Calculated properties

[r²SCAN] PdBeH (space group P4/mmm, #123): volume = 8.8 Å³ per atom
[DD-r2SCANH with spin-orbit coupling] RbNbB2O6 (space group Pmn2_1, #31): calculated band gap = 6.51 eV
[r2SCAN+rVV10] Rb2PdSe2 (space group Immm): change of the mean refractive index with pressure = 12.57 10⁻³ per GPa, largest stress-optic coefficient = 56.1 per TPa, largest acousto-optic figure of merit for longitudinal sound = 74.61 10⁻¹⁵ s³/kg, largest Brillouin figure n⁷p²/ρv = 786.3 10⁻⁹ m² s/kg
[r²SCAN] Li2Ni4GeSi (space group P4/mmm, #123): density = 6.78 g/cm³, energy above competing phases = 4 meV/atom, cohesive energy = 4.19 eV/atom, states at Fermi level = 0.57 per eV per atom
[r²SCAN] SrCa2Pt (space group Cmcm, #63): width of the hyperbolic range of photon energy = 0.00 eV, chroma C* = 16, lightness L* = 81, redness a* = -3, yellowness b* = 16, least plasma energy over polarisations = 2.16 eV
[r²SCAN] Ni3B (space group Pnma, #62): spin polarisation of the current, negative for the minority spin = 0.0 %, lowest plasma frequency of any direction = 2.83 eV, highest plasma frequency of any direction = 3.88 eV, resistivity times mean free path = 10.7 10⁻¹⁶ Ω m², resistivity times mean free path, along the best axis = 8.7 10⁻¹⁶ Ω m², resistivity times mean free path, along the worst axis = 16.1 10⁻¹⁶ Ω m²
[r2SCAN+rVV10 with independent particles and HSE06's gap, at 589 nm] KCuCO3 (space group P21/m): birefringence at 589 nm, if that lies below the direct gap = 0.297, refractive index at 589 nm, if that lies below the direct gap = 1.84
[anisotropic Eliashberg theory in PBEsol] BaIr2P2 (space group I4/mmm, #139): superconducting temperature by anisotropic Eliashberg theory = 2.0 K [expt.: superconducting temperature = 2.1 K (by resistivity and magnetisation, on a polycrystal)]